r2SCAN+D3(BJ) predicts that Sb substituting for Se (site 1 of 3) in In3GaTeSe3 (P3m1) (1 in 12) has a theoretical maximum gap around the Fermi energy of 0.206 eV and a theoretical E_gap (HOMO-LUMO) of 0.000 eV.
r2SCAN predicts that a Sᵢ× center in tetragonal InPS₄ (I4̄) (30 atoms per supercell) has a theoretical maximum gap around the Fermi energy of 2.354 eV and a theoretical E_gap (HOMO-LUMO) of 2.354 eV. In the lab, undoped InPS4 (I-4) shows a band gap of 3.44 eV.
LDA gives a Sb_Si center in orthorhombic MgZnSiO₄ (Imma) (site fraction 1/4) (remark: doubtful) a theoretical maximum gap around the Fermi energy of 0.961 eV.
HSE06@PBE gives Si substituting for Ge in SnGeO4 (Cmmm) (1 in 4) a theoretical maximum gap around the Fermi energy of 3.062 eV and a theoretical E_gap (HOMO-LUMO) of 3.062 eV.